Calculated properties

Compound	Space group	System	Theory	Remark	Result	lab value
CoV₈	I4/mmm	neutral point defect Va_V (next to 1 Co and 13 V), 27-atom cell	DFT-r2SCAN	doubtful: a label or description may not fit the structure that was computed	average outward breathing displacement of the defect's nearest neighbours -0.033 angstrom	-
Sr2FeNbO6	Fm-3m	-	optPBE-vdW	-	DOS within ~0.4 eV of EF 0.221 states/eV per atom; spin polarization near the Fermi level -4.82 %; largest single-site spin moment (m_max) 3.851 μB	-
MoYN₃(010) slab	P2₁/m	7.3 Å film	optB86b-vdW	-	IP 4.40 eV	-
Y4ZnAl3	P4/mmm	-	DFT-HSE06	-	DOS within ~0.4 eV of EF 0.361 states/eV per atom; Hill shear modulus 38.66 GPa; aggregate Young's modulus Y (VRH) 96.93 GPa; C11 92.88 GPa; C12 46.62 GPa; C13 58.04 GPa	-
Ta2NbB6	P-31m	-	HISS	-	DOS within ~0.4 eV of EF 0.257 states/eV per atom	-
SnHfMg₂O₆	R3	neutral point defect Hf_Sn, 40-atom cell, from the pure elements	DFT-HSE06	-	defect formation energy -5.73 eV	-
VNbO₅	Pnma	point defect Mn_Nb, 1 in 4	DFT-r2SCAN	-	calculated max. energy gap near EF 1.465 eV; calculated HOMO-LUMO energy gap ΔEHL 0.124 eV	-
Mo₃Ta₃C₄	P4mm	neutral point defect Ta_Mo (site 1 of 3), 40-atom cell, from the pure elements	MACE-MPA-0 (machine-learned potential)	-	defect formation energy -0.72 eV	-
CuSr₂O₂Cl	R-3m	point defect F_O, 1 in 8	DFT-PBEsol	-	energy of substitution 0.80 eV	-
CdCl₂ (cadmium chloride)	R-3m	nanosheet, 3 layers	HSE06@PBE	-	calculated band gap 5.01 eV	bulk CdCl2 (R-3m): band gap = 6.4 eV (single crystal, near-normal-incidence reflectance)
In₂YKI₆	R3	point defect Br_I (2-fold site), 1 in 18	DFT-r2SCAN	-	calculated max. energy gap near EF 2.825 eV; calculated HOMO-LUMO energy gap ΔEHL 2.825 eV	-
PdZr₆Se₂(10-10) slab	P-62m	6.4 Å film	DFT-HSE06	doubtful: it includes the strain energy of another functional's geometry	surface energy σ 1.40 J/m^2	-
Cs₅HBr₄	Fmmm	point defect S_Br (site 2 of 2), 1 in 12	DD-r2SCANH	doubtful	net spin magnetic moment per cell 1 μB	-
La₂Sb(100) slab	I4/mmm	4.6 Å film	DFT-PBEsol	-	work function φ 2.75 eV	-
SnGe₄Se₂Te₃	R3m	-	HSE12	-	CBM effective mass 0.21 m_0	-
CaNi2RuO6	R3	neutral He interstitial, 40-atom cell, from the pure elements	DFT-PBEsol	doubtful	defect formation energy 1.32 eV	-
ZrRuFeSn	F-43m	-	MACE-MPA-0 (machine-learned potential)	-	polycrystalline longitudinal elastic wave velocity vl 5.599 km/s; transverse elastic wave velocity in the polycrystal 3.030 km/s; Debye temperature from elastic constants 397.7 K	-
AlFe₃Y₂(10-10) slab	P6₃/mmc	13.4 Å film	DFT-r2SCAN	-	average nearest-neighbor distance ⟨dNN⟩ 2.705 angstrom; vertical distance between the film's topmost and bottommost nuclei 12.46 angstrom; shortest interatomic contact 2.385 angstrom	-
NiPdCo(100) slab	C2/m	5.3 Å film	DFT-HSE06	doubtful: it includes the strain energy of another functional's geometry	surface energy σ 1.30 J/m^2	-
cubic ceria	-	-	DFT-HSE06	-	atomic volume 13.1 A^3/atom	volume = 13.19 Å³/atom (295 K, diffraction)
RhMn₃	-	(111) slab, about 8 Å thick, with Ir for the outermost Mn	DFT-r2SCAN	doubtful	DOS within ~0.2 eV of EF 1.127 states/eV per atom	-
V₂Nb₂C₃(001) slab	C2/m	14.9 Å film	PET-MAD-S 1.6 (machine-learned potential)	-	surface energy σ 2.46 J/m^2	-
AuSr₂Sb(110) slab	Fm-3m	11.0 Å film	PET-OMat-S (machine-learned potential)	-	surface energy σ 0.47 J/m^2	-
SnCuScS₃	Cmc2₁	-	DFT-HSE06	-	E_form -1.12 eV per atom	-
Mn4VFeAl2	P4/mmm	-	mBEEF	doubtful: it includes the strain energy of another functional's geometry	formation energy referenced to the Fm-3m phases of Mn₂FeAl and Mn₂VAl 34.30 meV atom⁻¹	-
Nb₂TaHfC₄(11-20) slab	R3m	7.9 Å film	DFT-r2SCAN	-	DOS within ~0.2 eV of EF 0.322 states/eV per atom	-
Ni₃TiSi₄	Pmc2₁	neutral point defect v_Ni (12-fold site), 32-atom cell, from the pure elements	DFT-r2SCAN	-	defect formation energy 1.85 eV	-
MgZnAl4O8	Amm2	-	DFT-PBEsol	-	mean high-frequency relative permittivity 3.539; n∞ (orientational average) 1.881	-
GaInSe₂	Pmma	point defect Cd_In, 1 in 8	rVV10	-	energy of substitution 0.50 eV	-
SrBiBS4	C2/m	(001) surface, 14.6 Å film	DFT-r2SCAN	-	calculated direct gap Eg,dir 2.426 eV	-
YbHgSn	P63mc	(11-20) surface, 7.2 Å film	DFT-r2SCAN	doubtful	work function φ 4.15 eV	-
YbB₁₂ (ytterbium dodecaboride)	Fm-3m	(001) face, 3.7 Å film	DFT-PBEsol	doubtful	work function φ 5.90 eV	YbB12 (phase not stated): work function = 4.2 eV (compact sample, effective value at 1900 K, thermionic emission)